Computed values

formula & space group & method & volume [Å³ per atom] & experimental value \\
\hline
GaAsO4 (gallium(III) arsenate) & Cmmm, orthorhombic & r²SCAN & 9.5 & GaAsO4 (P3121): volume = 13.61 Å³/atom (173 K, diffraction) \\
Ge2Te3 & P-3m1, trigonal & optB86b-vdW & 27.4 & - \\
Sn3Sc2TeO12 & Cmm2, orthorhombic & r²SCAN & 12.0 & - \\
Ba2CuO3 & P42/mmc & r2SCAN+U & 17.1 & - \\
HgBiSb & Cm & r2SCAN+rVV10 & 30.3 & - \\
Ni3CoGe3Sb9 & R-3, rhombohedral & r²SCAN & 22.1 & - \\
ordered Sr0.5Ca0.5AgAs & P-3m1, trigonal & rev-vdW-DF2 & 23.3 & - \\
KBaCu2Sb2 & Pnnm & r2SCAN+rVV10 & 28.6 & - \\
TmCuZnS3 (thulium copper zinc sulfide) & R3m, rhombohedral & r2SCAN+rVV10 & 19.4 & - \\
CdSn2I6 & C2/m & r2SCAN+rVV10 & 39.1 & - \\
SnReO3 (tin rhenium oxide) & R-3, rhombohedral & r2SCAN+rVV10 & 14.3 & - \\
BaInO (barium indium oxide) & P4/mmm, tetragonal & r²SCAN & 23.1 & - \\
BeAl2C2 (beryllium aluminum carbide) & P-4m2, tetragonal & r²SCAN & 10.2 & - \\
Rh3VO6 (rhodium vanadium oxide) & R3, rhombohedral & r2SCAN+U & 10.5 & - \\
Rb2PdBi2 & Cmcm & r2SCAN+rVV10 & 36.3 & - \\
K2ZnSb & R3m & r²SCAN & 42.3 & - \\
TiMnFeAl intermetallic & F-43m, cubic & r²SCAN & 13.8 & - \\
TlInSe2 & R-3m & HSE06+D3 & 25.7 & TlInSe2 (I4/mcm): volume = 27.77 Å³/atom (diffraction) \\
Sc4Mo5C9 (scandium molybdenum carbide) & P63/mmc, hexagonal & r²SCAN & 11.0 & - \\
Sc3VO (scandium vanadium oxide) & P4/mmm, tetragonal & r²SCAN & 17.6 & - \\
ScZr5Be2B10 (scandium zirconium beryllium boride) & P2/m, monoclinic & r²SCAN & 10.7 & - \\
CuN3 (cuprous azide) & I41/amd, tetragonal & HSE06+D3 & 13.2 & - \\
MgCd2P2 (magnesium cadmium phosphide) & P-3m1, trigonal & r2SCAN+rVV10 & 20.3 & - \\
CoNi3Be5 intermetallic & I4mm, tetragonal & r²SCAN & 8.5 & - \\
Rb6Er8O18 & P-1, triclinic & r2SCAN0 & 17.1 & - \\
CoTi6N4 & Cmcm & r²SCAN & 10.9 & - \\
ordered Ga0.5Al0.5Te & R3m, rhombohedral & r2SCAN+rVV10 & 30.8 & - \\
Cs3AsTe3 & P21/c, monoclinic & r2SCAN+rVV10 & 45.7 & - \\
RaLa4Ti4O15 & P-3c1 & r²SCAN & 12.5 & - \\
ScTa2C3 (scandium tantalum carbide) & Immm, orthorhombic & r²SCAN & 11.4 & - \\
Cu3NiPd2O6 (copper nickel palladium oxide) & Pmna, orthorhombic & r²SCAN & 11.1 & - \\
Er2O2Se (erbium oxyselenide) & P-3m1, trigonal & r²SCAN & 16.6 & volume = 16.79 Å³/atom (diffraction) \\